Computed values

* tetradymite (Bi2Te2S): HSE06+D3(BJ) calculated smallest direct gap 0.448 eV [lab value: band gap 0.22 eV (polycrystal, from the Seebeck coefficient against temperature)]
* MgCdHg2Se4 in I-42m: HSE (remark: without LO-TO splitting) highest zone-center phonon frequency 270 cm⁻¹
* 2H-WS2 in P63/mmc, +1.5% biaxial strain in the (0001) plane, other dimensions held: r2SCAN+D3(BJ) mean distance to the nearest neighbour 2.416 Å, shortest distance from S to its first shell of neighbours 2.416 Å, longest distance from S to its first shell of neighbours 2.416 Å
* ScGe2InSe5 in P3m1, on the lattice of ScGe2BiSe5: rev-vdW-DF2 density of states within about 0.2 eV of the Fermi level 0.342 states/eV per atom
* In2GaP3 in P3m1, -2.25% equibiaxial strain in (0001), other strain components zero: GGA-PBEsol calculated smallest direct gap 0.701 eV
* NaRbZnS2 in P3m1: DFT-LDA (remark: doubtful: it includes the strain energy of another functional's geometry) formation energy -0.9 eV per atom
* MoW3O8 in Pm-3m: GGA-PBEsol volume 10 Å³ per atom
* Ga2Te3 in I41md, +1.5% biaxial strain in the (001) plane, other dimensions held: DFT-LDA calculated smallest direct gap 1.070 eV
* BaYPd2P2 in P-3m1: HSE volume 21 Å³ per atom
* CrFeCoSi in F-43m: GGA-PBEsol density of states within about 0.2 eV of the Fermi level 0.732 states/eV per atom, mean Fermi velocity 1.489 10⁵ m/s, spin polarisation near the Fermi level 98.84 %, largest spin moment on one atom 1.547 μB
* LiLuTe2 in P3m1: GGA-PBEsol long-wavelength refractive index (mean over directions) 2.769, birefringence (extraordinary less ordinary index) -0.528
* Ti2NbTe2 in I4/mmm: vdW-DF2 volume 25 Å³ per atom
* Nb5VCN5 in P3m1: GGA-PBEsol lowest optical phonon at the zone centre (negative if imaginary) 91.28 cm⁻¹, resistivity from phonons at 300 K (in the basal plane) 17.98 μΩ cm, resistivity from phonons at 300 K (along c) 80.96 μΩ cm, electron-phonon coupling constant λ 0.186, electrons' mean free path at 300 K 10.30 nm
* MgCo5 in P-62m, lattice fixed to that of MgRh5: r²SCAN (remark: doubtful: a control may not isolate what it is meant to, or may not be quite as described) net magnetic moment 1.5 μB per atom
* Mo2Sn3Ge in Fmm2: BEEF-vdW formation energy 0.1 eV per atom
* Ni2ZnGe in P4/mmm: rVV10 formation energy -0.2 eV per atom
* AgAlS2 in P3m1, +1.5% (0001) biaxial strain: GGA-PBEsol calculated smallest direct gap 1.941 eV [lab value: unstrained AgAlS2 (I-42d): band gap 3.13 eV (single crystal, room-temperature gap)]
* La4N2Se3 in C2/c: r²SCAN (remark: without LO-TO splitting) highest zone-center phonon frequency 521 cm⁻¹
* GaAl2PAs2 in I-4m2, +2.4% (001) biaxial strain: DD-RSH-CAM calculated smallest direct gap 1.871 eV
* Zn4STe3 in R3m: B1WC calculated smallest direct gap 1.377 eV
* RuTiCN in Amm2: GGA-PBEsol lowest optical phonon at the zone centre (negative if imaginary) 113.3 cm⁻¹
* InGa2P3 in C222: GGA-PBEsol lowest optical phonon at the zone centre (negative if imaginary) 72.45 cm⁻¹, mean lattice thermal conductivity at 300 K 40.83 W/(m K), mean lattice thermal conductivity at 300 K with a single isotope of each element 42.12 W/(m K)
* CsC2O2 in C2/m, +2.4% strain applied along the [010] axis: MS1 (remark: doubtful: it relaxed to a cell whose proportions differ from the given one's by over 8%) energy relative to the unstrained cell 0.592 meV/atom, uniaxial stress, positive in tension 0.550 GPa
* HfGe2SiO8 in I-4m2: r²SCAN (remark: without LO-TO splitting) highest zone-center phonon frequency 996 cm⁻¹
* Mg3Hf2TiIr3Al3 in Imm2, +1.5% equibiaxial strain in (001), other strain components zero: GGA-PBEsol (remark: without LO-TO splitting) highest zone-center phonon frequency 371 cm⁻¹
* Au3SF2 in Immm, +0.8% strain applied along the [100] axis: HSE06+D3(BJ) lowest optical phonon at the zone centre (negative if imaginary) -90.51 cm⁻¹
* Ca2ZnSnN in P4/mmm: r2SCAN+D3(BJ) density of states within about 0.2 eV of the Fermi level 0.322 states/eV per atom
* Sr2SeTe in P4/mmm: PET-MAD-S 1.6 (machine-learned potential) formation energy -2.2 eV per atom
* Hf2InC MAX phase, under 8 GPa pressure: r²SCAN resistivity at 300 K 11 μΩ cm [lab value: Hf2InC (211 MAX phase, P63/mmc) at ambient pressure: resistivity 55 μΩ cm (300 K)]
* Ni3Ag2Bi in P-6m2: GGA-PBEsol elastic constant C33 191.3 GPa, elastic constant C44 30.53 GPa, Poisson's ratio (Hill average) 0.355, longitudinal speed of sound in a polycrystal 4.129 km/s, transverse speed of sound in a polycrystal 1.958 km/s, elastic Debye temperature 257.8 K
* C15 TiCo2: r²SCAN lattice constant a 6.578 Å, density 7.735 g/cm³, mean distance to the nearest neighbour 2.460 Å, shortest distance from Ti to its first shell of neighbours 2.727 Å, longest distance from Ti to its first shell of neighbours 2.848 Å [lab value: a = 6.692 Å (MgCu2 type (C15))]
* Ta2NbCN2 in Pm: r²SCAN density of states within about 0.2 eV of the Fermi level 0.213 states/eV per atom